DFT results

Formula; Space group; Case; Theory; Remark; Result; experiment
IrAgCu3; Cm; +1.2% biaxial strain in the (001) plane; SOGGA11; -; atomic volume 14.3 Å3/atom; -
Ag2ZnGeS4; I-42m; -; r2SCAN+SOC; -; hole conductivity effective mass (directional harmonic mean) 0.456 m₀; -
SnWO5; Amm2; -; DFT-r2SCAN; doubtful: the gap is so narrow that the bands may be inverted; hole conductivity effective mass (directional harmonic mean) 2.270 m₀; -
AuAlSe2; P-4m2; -; rev-vdW-DF2; -; atomic volume 22.9 Å3/atom; -
rock-salt SrO; Fm-3m; -; AFQMC; -; atomic volume 17.1 Å3/atom; volume = 17.01 Å³/atom (diffraction)
ordered In0.4Al0.6N; I-4m2; -; DFT-HSE06; -; heat of formation -0.79 eV atom⁻¹; -
2H-ScCuO2; P63/mmc; -; MS0; -; theoretical bandgap energy 2.52 eV; ScCuO2 (phase not stated): band gap = 3.5 eV
MgB2SiO6; R-3; -; TM; -; atomic volume 8.2 Å3/atom; -
Cs2Ca2AsBi; P4mm; -; DFT-PBEsol; without LO-TO splitting; highest phonon wavenumber at q = 0 (without LO–TO splitting) 197 cm^-1; -
In5GaAs4Sb2; C222; -; DFT-r2SCAN; -; atomic volume 29.6 Å3/atom; -
SrPdF6; R-3m; -; PBEsol+DMFT; -; "largest screened d-shell local moment in the paramagnetic phase 0.070 μ_B; largest instantaneous d-shell moment m_inst 1.010 μ_B"; -
LaYAl2In2; P-3m1; -; DFT-r2SCAN; -; "electronic DOS in a window of about ±0.2 eV centered on the Fermi energy 0.474 states/eV per atom; Voigt–Reuss–Hill shear modulus 44.92 GPa; E_Hill 109.7 GPa; elastic tensor component C11 140.7 GPa; elastic tensor component C12 37.94 GPa; elastic tensor component C13 48.01 GPa"; -
ordered Ge0.75Si0.25; R3m; -; GFN1-xTB (tight binding); -; atomic volume 23.7 Å3/atom; -
ordered Sr0.5Ca0.5La2InN; I4/mmm; +2.4% uniaxial strain along [110]; DFT-r2SCAN; -; "electronic DOS in a window of about ±0.2 eV centered on the Fermi energy 0.384 states/eV per atom; strain energy per atom 4.660 meV per atom; σ (uniaxial, tension positive) 2.293 GPa"; -
Zr2Co; I4/mcm; -; DFT-PBEsol; -; electronic DOS in a window of about ±0.2 eV centered on the Fermi energy 1.240 states/eV per atom; -
GaAlS2Se; Cm; +2.4% uniaxial strain along [010]; WC; -; theoretical direct band gap 1.852 eV; -
MgCdSe2; P-4m2; -; LDA (VWN); doubtful: it includes the strain energy of another functional's geometry; mixing enthalpy with respect to F-43m MgSe and F-43m CdSe 1.792 meV per atom; -
CuPtF6; R-3; -2% uniaxial strain along [0001]; SevenNet-0 (machine-learned potential); -; frequency of the lowest Γ-point optical mode (negative values denote imaginary frequencies) 98.88 cm^-1; -
La2Co3AgSi4; C222; -; mBEEF; doubtful: it includes the strain energy of another functional's geometry; mixing enthalpy with respect to I4/mmm LaAg2Si2 and I4/mmm LaCo2Si2 30.57 meV per atom; -
CaMg2As2O8; P-3; -; r2SCAN+rVV10; doubtful; hole conductivity effective mass (directional harmonic mean) 7.909 m₀; -
Zn7SeS5Te; Cm; -; r2SCAN+D3(BJ)-ATM; -; electron band mass 0.17 m₀; -
ordered Mg0.5Hg0.5SnP2; I-4; -0.8% uniaxial strain along [001]; DFT-PBEsol; -; frequency of the lowest Γ-point optical mode (negative values denote imaginary frequencies) 49.86 cm^-1; -
ScHfRuPt; F-43m; -; DFT-r2SCAN; -; atomic volume 17.2 Å3/atom; -
LaHO2; P21/m; -; HSE12s; -; theoretical bandgap energy 5.66 eV; -
RbTlS; P3m1; -; DFT-r2SCAN; -; low-frequency dielectric constant 9.5; -
YFClI; R3m; -; HSE06+D3(BJ); -; frequency of the lowest Γ-point optical mode (negative values denote imaginary frequencies) 91.85 cm^-1; -
CuZnBi; F-43m; -; DFT-PBEsol; -; frequency of the lowest Γ-point optical mode (negative values denote imaginary frequencies) 97.74 cm^-1; -
InBi; F-43m; -; DFT (LDA); -; electronic DOS in a window of about ±0.4 eV centered on the Fermi energy 0.114 states/eV per atom; -
AuCd2AlS4; I-42m; -; AM05; -; heat of formation -0.55 eV atom⁻¹; -
LiB; P63/mmc; -; RPA@r2SCAN; -; heat of formation -0.19 eV atom⁻¹; -
ordered CdTe0.75Se0.25; P-43m; -; DFT-r2SCAN; -; "mass per unit volume 5.631 g/cc; average nearest-neighbor distance ⟨dNN⟩ 2.746 Å; lattice parameter a 6.453 Å; avg. distance from Te to its 4 NNs 2.829 Å; avg. distance from Se to its 4 NNs 2.696 Å"; -
ordered Sr0.75Ca0.25O; Cmmm; -; DFT-PBEsol; -; bulk modulus B0 98 GPa; -